Simulation summary

Formula, Symmetry, Method, Result, measured
CdI2-type HfS2(0001), -, r²SCAN+rVV10, surface energy per unit area 0.16 J m-2, -
monoclinic Ni2V4O9(10-2), No. 9, r2SCAN, surface energy per unit area 1.21 J m-2, -
tetragonal TiTaO4, No. 109, r²SCAN+U, volume 11.4 Å³/atom, -
tetragonal Al2SbP(110), No. 122, r²SCAN+rVV10, surface energy per unit area 0.91 J m-2, -
cubic TiV3, No. 225, r2SCAN, mass per unit volume 5.59 g cm⁻³; energy above the convex hull of competing phases 21 meV/atom; cohesive energy (E_coh) 4.67 eV per atom; density of states at the Fermi level 1.18 per eV per atom, -
orthorhombic LiSi3P3, No. 26, r2SCAN, E_form -0.28 eV per atom, -
MgScAlO4, P2/m, "a learned potential, quasi-harmonic to first order, on a structure that the potential relaxed and DFT didn't", "αL (directional avg., 300 K, ML potential) 6.3 10⁻⁶/K; MLIP-predicted mean CLTE, 300 K to 1000 K 8.1 10⁻⁶/K; average Grüneisen parameter at 300 K from a machine-learning potential 1.23; αV KT (300 K, ML potential) 3.32 MPa/K", "MgScAlO4 (hexagonal, R-3m): linear thermal expansion coefficient 6.2 10⁻⁶/K (in the basal plane)"
orthorhombic Ti2VC3, No. 71, r2SCAN, rigidity modulus 210 GPa; Young's modulus E 505 GPa, -
hexagonal Mg3Hg, No. 194, r2SCAN, volume 21.5 Å³/atom, volume 22.16 Å³/atom (diffraction)
Pr2SnSi2Se8, Cc, r2SCAN, mass per unit volume 5.04 g cm⁻³; energy above the convex hull of competing phases -3 meV/atom, -
LiMn10O20, C2/c, r²SCAN+U, mass per unit volume 4.34 g cm⁻³; energy above the convex hull of competing phases 56 meV/atom, -
trigonal MnPt2Se6, No. 162, r2SCAN, volume 23.3 Å³/atom, -